zeta′-Au5Sn ((0001) biaxial strain, ε = -0.75%) was studied in r²SCAN (remark: doubtful: the k-mesh, or the interpolation on it, may be too coarse), where its V/N equals 18.3 Å3/atom. Experiment gives unstrained Au5Sn (R32) a volume of 17.88 Å³/atom (diffraction).
rhombohedral AgAsSe2 in R-3m was studied in PBEsol+D3(BJ), where its V/N equals 19.8 Å3/atom. As measured, it has a volume of 22.54 Å³/atom (diffraction).
Within PBE+D3(BJ), orthorhombic vanadium(V) oxide arsenate (VAsO5) in Pmn21 is found to have a V/N of 13.1 Å3/atom. Experimentally, VAsO5 (P21/c) has a volume of 11.92 Å³/atom (298 K, diffraction).
tetragonal RhCuAl4 in I422 (+3.6% uniaxial strain parallel to [001]) was studied in PET-OMAD-S (machine-learned potential), where its V/N equals 15.1 Å3/atom.
tetragonal Nb4WSi in P4/mcc was studied in DFT-LDA, where its V/N equals 16.7 Å3/atom.
monoclinic PtCo2NiSi4 in Pm was studied in PET-OMat-S (machine-learned potential), where its V/N equals 12.8 Å3/atom.
Sr2HfZrO6 in P4/mmm was studied in GGA-PBEsol, where its V/N equals 14.0 Å3/atom.
tetragonal Cs2LiInCl6 in P4/mmm ((001) biaxial strain, ε = +0.8%) was studied in MACE-MPA-0 (machine-learned potential), where its V/N equals 32.3 Å3/atom. In experiments on unstrained Cs2LiInCl6 (R-3m), the volume is 28.02 Å³/atom (diffraction).
Within PET-OMAD-S+D3(BJ) (machine-learned potential), orthorhombic BST 50/50 (BaSrTi2O6) in Amm2 is found to have a V/N of 11.9 Å3/atom.
Within SevenNet-l3i5 (machine-learned potential), monoclinic TiNbVSi6 in P2 is found to have a V/N of 14.0 Å3/atom.
tetragonal Cs3TaO8 in I-42m ((110) biaxial strain, ε = -1.5%) was studied in r²SCAN, where its V/N equals 18.8 Å3/atom.
Within PET-OMat-S (machine-learned potential), monoclinic GeSi5N8 in Pm ((001) biaxial strain, ε = -0.75%) is found to have a V/N of 10.8 Å3/atom.
tetragonal strontium titanium trioxide (SrTiO3) in P4mm was studied in MACE-MPA-0 (machine-learned potential), where its V/N equals 12.3 Å3/atom. When SrTiO3 (Pm-3m) is measured, the volume is 11.91 Å³/atom (diffraction).
Within MACE-MPA-0 (machine-learned potential), Ti3AlC2 in P63/mmc is found to have a V/N of 12.7 Å3/atom.
B1 rubidium chloride was studied in GGA-PBEsol, where its V/N equals 34.9 Å3/atom. As measured, RbCl (Fm-3m) has a volume of 35.60 Å³/atom (diffraction).
Zn2SeTe in R3m was studied in r²SCAN, where its V/N equals 25.6 Å3/atom.
monoclinic InNbO2S2 in P21 was studied in GGA-PBEsol, where its V/N equals 15.7 Å3/atom.
Within rev-vdW-DF2, tetragonal GeSn2ZnO4 in P4mm is found to have a V/N of 16.8 Å3/atom.
trigonal Au3In4Sn2 in P-3m1 (+2.25% uniaxial strain parallel to [0001]) was studied in r²SCAN, where its V/N equals 24.4 Å3/atom.
trigonal B2AlP3 in P3m1 was studied in MACE-MPA-0 (machine-learned potential), where its V/N equals 14.3 Å3/atom.
orthorhombic Ni2InSb in Pmn21 was studied in PET-OMAD-S (machine-learned potential), where its V/N equals 16.1 Å3/atom.
PtGe in P63mc was studied in GGA-PBEsol, where its V/N equals 16.7 Å3/atom. When PtGe (Pnma) is measured, the volume is 16.14 Å³/atom (diffraction).
tetragonal Mn2FeZnC in P4/mmm (-0.8% uniaxial strain parallel to [001]) was studied in MACE-MPA-0 (machine-learned potential), where its V/N equals 11.5 Å3/atom.
Within PET-OMAD-S (machine-learned potential), monoclinic Ga2AlP3 in Cm (Cm ordering, 39% unlike pairs) is found to have a V/N of 20.2 Å3/atom.
Within GGA-PBEsol, Cu2NiSn in Amm2 is found to have a V/N of 13.3 Å3/atom. When Cu2NiSn (Fm-3m) is measured, the volume is 13.26 Å³/atom (diffraction).
TiIrO4 in I-4m2 (-1% uniaxial strain along [110]) was studied in GGA-PBE, where its V/N equals 12.2 Å3/atom.
Within GGA-PBEsol, trigonal SnSi2Ge3 in P3m1 ((0001) biaxial strain, ε = +1%) is found to have a V/N of 23.9 Å3/atom.
Within PET-OMat-S (machine-learned potential), B20 manganese silicide ((001) biaxial strain, ε = -0.75%) is found to have a V/N of 11.4 Å3/atom. When unstrained MnSi (P213) is measured, the volume is 11.82 Å³/atom (diffraction).
Within DFT-LDA, wurtzite aluminium arsenide in P63mc ((0001) biaxial strain, ε = -3%) is found to have a V/N of 21.5 Å3/atom. Measurements on unstrained AlAs (F-43m) find a volume of 22.67 Å³/atom (diffraction).
cubic BaFI in F-43m was studied in PET-MAD-S 1.6 (machine-learned potential), where its V/N equals 36.4 Å3/atom. As measured, BaFI (P4/nmm) has a volume of 28.74 Å³/atom (diffraction).
SnSi7C5Ge3 in Pm (+0.75% biaxial strain in the (010) plane) was studied in GGA-PBEsol, where its V/N equals 13.8 Å3/atom.
rhombohedral Sr2LaRuO6 in R-3 was studied in SevenNet-l3i5 (machine-learned potential), where its V/N equals 15.2 Å3/atom.